Simulation summary

DFT-PBEsol run on M'-yttrium orthotantalate, [010], [100] shear strain component = +6.75% finished: calculated bandgap energy = 4.04 eV [lab value: YTaO4 (P2/c): optical gap = 5.1 eV (at an unstated temperature, from absorption and luminescence, on a powder)]
DFT-PBE run on monoclinic yttrium scandium indium nitride (YScInN₃) (space group C2/m) finished: E_form = -1.07 eV/atom
DFT-PBE run on YMn6Ge6 (space group P6/mmm) finished: magnetic moment per atom = 0.00 μB per atom
rev-vdW-DF2 run on platinum palladium sulfide (PtPdS₄), atomically thin sheet, biaxially strained in plane by +1.5% finished: ionization potential = 6.20 eV